Simulation summary

formula	symmetry	method	remark	formation energy [eV/atom]	experiment
Ni3Sn-type ZrNi₃	-	PET-OMat-S (machine-learned potential)	-	-0.5	-
A15 niobium-tin	#223	PBE	doubtful: it includes the strain energy of another functional's geometry	-0.2	NbSn0.3333 (alloy, Pm-3n): formation enthalpy = -21.59 kJ/mol (298 K, Knudsen effusion mass spectrometry at high temperature)
InB2P2As	P3m1	PET-OMat-S (machine-learned potential)	-	0.1	-
yttrium dialuminide	#227	LAK	-	-0.6	formation enthalpy = -160.4 kJ/mol, or -0.5542 eV/atom (Calvet calorimetry)
antifluorite rubidium telluride	-	PET-OMAD-S (machine-learned potential)	-	-1.0	-
YAuSn	#186	PBE	-	-0.8	-
In₂ScN₃	#164	PET-OMat-S (machine-learned potential)	-	-0.5	-
T2-MgAl₂C₂	#164	SevenNet-l3i5 (machine-learned potential)	-	-0.1	-
YB6	Pm-3m	LDA	-	-0.4	-
Nb2ZrC	P63/mmc	PBE	-	-0.3	-
Zr₂CN	#164	r2SCAN	-	-1.4	-
Cu₃Rh	#221	PBEsol	-	0.1	-
HfZrSi₂O₈	#119	LAK	doubtful: it includes the strain energy of another functional's geometry	-3.5	-
half-Heusler MgNiBi	F-43m	PBEsol	-	-0.2	-
Cs2LiBiCl6	Fm-3m	WC	doubtful: it includes the strain energy of another functional's geometry	-1.7	-
YSc3B8	P6/mmm	PBEsol	-	-0.8	-
W4Mo	R-3m	PET-OMAD-S (machine-learned potential)	-	0.0	-
TiZrC2	I41/amd	PW91	doubtful: it includes the strain energy of another functional's geometry	-0.9	-
SbAl2P2As	P3m1	PET-MAD-S 1.6 (machine-learned potential)	-	-0.3	-
Nb4CN2	I4/mmm	optB88-vdW	doubtful: it includes the strain energy of another functional's geometry	-1.0	-
WHfSi	I4mm	MACE-MPA-0 (machine-learned potential)	-	-0.3	-
AlCu	#187	PBE	-	-0.1	AlCu (C2/m): formation enthalpy = -9.8 kcal/mol (298 K)
Zr₂HfC	#194	WC	doubtful: it includes the strain energy of another functional's geometry	-0.5	-
YCdGe	#194	r2SCAN	-	-0.5	-
Nb4Si2CN	P-3m1	r2SCAN	-	-0.7	-
Cu₂MoRu	#123	PBEsol	-	0.3	-
TiTaGe₂	#47	PBE	-	-0.2	-
InAl3N2As2	P-4m2	PET-OMAD-S (machine-learned potential)	-	-0.5	-
WP	P63/mmc	PBEsol	-	-0.4	-
WMoGe	#160	r2SCAN	-	0.4	-
LiBaAs	P-6m2	SevenNet-0 (machine-learned potential)	-	-1.0	-
AlBNAs	#160	PBEsol	-	-0.6	-